formula & system & experiment & functional & volume per atom [Å^3/atom] \\
\hline
β-quartz SiO$_2$ & biaxial ε$_∥$ = -0.75%, (10-10) plane & unstrained SiO2 (P6222): volume = 13.23 Å³/atom (diffraction) & Tersoff (force field) & 14.2 \\